Simulation summary

1. GeIrMnZr (#216): r2SCAN orientationally averaged effective hole mass (harmonic average) 0.312 m₀, modulus of rigidity (Hill average) 86.35 GPa, aggregate Young's modulus Y (VRH) 228.0 GPa, stiffness matrix element C11 338.4 GPa, stiffness matrix element C12 147.8 GPa
2. GeTi (#65), at the lattice parameters of TiSi: SCAN+rVV10 (remark: doubtful) average band velocity magnitude at E<sub>F</sub> 4.368 10⁵ m/s
3. TaAs2 (C2/m), +3% uniaxial strain along [010], other dimensions held: SOGGA strain energy E<sub>s</sub> 11.31 meV/atom, uniaxial stress σ (positive in tension) 6.771 GPa
4. MnZr3O8 (R-3m): rev-vdW-DF2 density 5.837 g cm⁻³, average nearest-neighbor distance ⟨d<sub>NN</sub>⟩ 1.979 Å, lattice parameter a 6.991 Å, lattice parameter c 9.207 Å, mean bond length between the Zr site and its 6 nearest neighbours 2.189 Å
5. AlCoMg<sub>2</sub> (#194): OFR2 calculated band gap E<sub>g</sub> 0.00 eV
6. Nb<sub>2</sub>Ru<sub>6</sub>Ta<sub>3</sub>Ti (#99): optB88-vdW atomic volume 15.9 Å³/atom
7. In<sub>2</sub>NOSc<sub>6</sub> (#123): HSE06 calculated band gap E<sub>g</sub> 0.00 eV
8. Ca<sub>8</sub>CuNi<sub>3</sub> (#6): SCAN+rVV10 (remark: doubtful: it includes the strain energy of another functional's geometry) formation energy from the elements -0.09 eV atom⁻¹
9. PuSi3 (P4/mmm): PBEsol transverse elastic wave velocity in the polycrystal 3.299 km/s, Debye temperature from elastic constants 431.9 K
10. Pb2MgZnS4 (Pmm2): TASK calculated E<sub>g</sub> (direct) 2.267 eV
11. Ba<sub>4</sub>Bi<sub>2</sub>N<sub>2</sub>PbSr (#65): SevenNet-0 (machine-learned potential) (remark: without LO-TO splitting) ω<sub>max</sub>(Γ) 327 cm-1
12. V4Al (Fmmm), on the lattice of Nb4Al: PBEsol DOS within ~0.2 eV of E<sub>F</sub> 1.649 states/eV per atom
13. SnReSe4 (P2/m): LDA calculated band gap E<sub>g</sub> 0.00 eV
14. BiTl2FeO6 (R3): GW (G0W0 from HSE06) (remark: not the ground state) calculated band gap E<sub>g</sub> 1.77 eV
15. FeY<sub>4</sub>Zn<sub>3</sub> (#123): PET-OMat-S (machine-learned potential) (remark: without LO-TO splitting) ω<sub>max</sub>(Γ) 157 cm-1
16. O<sub>6</sub>ScY<sub>3</sub> (#148): HSE06 calculated band gap E<sub>g</sub> 6.20 eV
17. PSU (#129): HSE06 (remark: doubtful) atomic volume 19.9 Å³/atom; vs expt.: volume = 19.34 Å³/atom (diffraction)
18. Al<sub>3</sub>NiRu<sub>2</sub> (#123): optPBE-vdW atomic volume 13.2 Å³/atom
19. MgCdHg2Se4 (Fmm2): HSE06 lattice parameter a 8.664 Å, lattice parameter b 8.668 Å, lattice parameter c 12.17 Å, density 6.205 g cm⁻³, average nearest-neighbor distance ⟨d<sub>NN</sub>⟩ 2.614 Å
20. Nb<sub>2</sub>Se<sub>8</sub>VW (#25): rVV10 (remark: doubtful) spin polarisation near the Fermi level -11.97 %
21. Al<sub>3</sub>CNb<sub>5</sub> (#193): BEEF-vdW (remark: doubtful: it includes the strain energy of another functional's geometry) formation energy from the elements -0.40 eV atom⁻¹
22. CuO<sub>8</sub>P<sub>2</sub>Sr<sub>2</sub> (#12): PBEsol (remark: doubtful: two programs disagree under PBEsol) net magnetic moment μ 0.08 μB per atom
23. RhRu<sub>7</sub> (#225): PBEsol formation energy from the elements 0.09 eV atom⁻¹
24. Ag<sub>3</sub>NbZn<sub>2</sub> (#123): BEEF-vdW formation energy from the elements 0.09 eV atom⁻¹